First-principles data

* Br3 I3 K2 Se1 (R3m): DFT (PBEsol) (remark: doubtful) CBM effective mass 0.26 m₀
* lanthanum yttrium scandium oxide (La2YScO6) (Amm2), at 10 gigapascals: DFT (PBEsol) largest La–ligand distance in the first coordination shell 2.560 Å, relative change in volume ΔV/V0 -6.201 %
* As2Te3 (C2/m), -0.8% uniaxial strain along [100]: PBE+D3(BJ) ΔE vs. the undeformed cell 0.285 meV atom⁻¹, longitudinal stress in uniaxial tension (+) or compression (−) -0.426 GPa
* B1 Si1 W2 (P-6m2): PET-MAD-S 1.6 (machine-learned potential) formation energy from the elements -0.10 eV/atom
* As1 Br1 Ca1 Mg1 (Pmm2): PBE+SOC cell volume per atom 34.0 Å³/atom
* Co4InBi intermetallic (P-6m2), at 6 gigapascals: vdW-DF-cx calculated bandgap energy 0.00 eV
* B2 YRh, uniaxially strained by -1.5% along [001]: PET-OMAD-S (machine-learned potential) ΔE vs. the undeformed cell 0.962 meV atom⁻¹, longitudinal stress in uniaxial tension (+) or compression (−) -1.083 GPa
* Mg6AuAg intermetallic (P4/mmm), with the lattice vectors of Mg6AuCu: DFT (PBEsol) density of electronic states g(E) within roughly 0.2 eV on either side of the Fermi level 0.335 states/eV per atom
* AgCuSn intermetallic (I4/mmm), uniaxially strained by +2.4% along [110]: PET-OMAD-S (machine-learned potential) cell volume per atom 17.9 Å³/atom
* Zr2Ti2CN3 (R3m): TPSS (remark: doubtful: it includes the strain energy of another functional's geometry) formation energy from the elements -1.60 eV/atom
* hafnium titanium iridium silicide (HfTi2IrSi4) (Pm), +2.4% (001) biaxial strain, out-of-plane dimension fixed: DFT (r2SCAN) density of electronic states g(E) within roughly 0.2 eV on either side of the Fermi level 0.475 states/eV per atom, mean biaxial stress (tension positive) 8.521 GPa
* bismuth indium selenide (BiInSe3), free-standing 2D crystal, in-plane strain: +3%, biaxial: TPSS calculated smallest direct gap 1.430 eV
* Ge3 N4 (P31c), +1% (0001) biaxial strain, out-of-plane dimension fixed: HSE06@PBE calculated bandgap energy 3.70 eV
* ordered GaSe0.5S0.5 (P-6m2): PET-OMat-S+D3(BJ) (machine-learned potential) (remark: without LO-TO splitting) maximum zone-center phonon frequency (no LO-TO splitting) 338 cm⁻¹; vs experiment: GaSe0.5S0.5 (alloy, layered hexagonal, P63/mmc): highest zone-centre phonon 340 cm⁻¹ (Raman spectroscopy)
* ordered Cd0.25Mg0.75S0.875Se0.125 (Cm): PET-OMAD-S (machine-learned potential) lowest zone-centre optic mode frequency (negative when imaginary) 40.87 cm⁻¹
* Bi1 In1 Sb2 Te6 (R3m): PBE+D3(BJ) formation energy from the elements -0.18 eV/atom
* ordered W0.375Mo0.625N (P-6m2), at 4 gigapascals: DFT (r2SCAN) relative change in volume ΔV/V0 -1.031 %
* zinc-blende GaN (F-43m), +1.2% biaxial strain in the (001) plane: Stillinger-Weber (force field) ΔE vs. the undeformed cell 3.326 meV atom⁻¹, mean biaxial stress (tension positive) 3.833 GPa
* strontium tin selenide (SrSnSe3) (P63mc): MACE-MPA-0 (machine-learned potential) lowest zone-centre optic mode frequency (negative when imaginary) -68.72 cm⁻¹
* L11 NiCu, uniaxially strained by +3% along [0001]: DFT (PBEsol) average transverse strain -0.646 %
* Ag5In4Sn intermetallic (Cm): PET-OMat-S (machine-learned potential) (remark: doubtful: it relaxed to a cell whose proportions differ from the given one's by over 8%) Hill-averaged shear modulus GH 6.96 GPa, E_VRH 20.00 GPa, ν (Hill average) 0.436, longitudinal acoustic velocity (polycrystalline average) 2.727 km/s, polycrystalline shear wave velocity 0.916 km/s, Debye temperature derived from elastic moduli 110.1 K
* C2 N2 Se2 Sr1 (C2/c): DFT (r2SCAN) (remark: doubtful) CBM effective mass 1.40 m₀
* Nb1 S7 Se1 W3 (P3m1): DFT (LDA) (remark: doubtful: it includes the strain energy of another functional's geometry) formation energy from the elements -1.02 eV/atom
* CoMn intermetallic (P-6m2): DFT (PBEsol) formation energy from the elements -0.03 eV/atom